First-principles data

DFT (r2SCAN) predicts that VPt3 (space group Pm-3m) (at 1.5 GPa) has a V/N of 15 Å^3/atom. In experiments on VPt3 (Pm-3m) at ambient pressure, the volume is 14.59 Å³/atom (diffraction).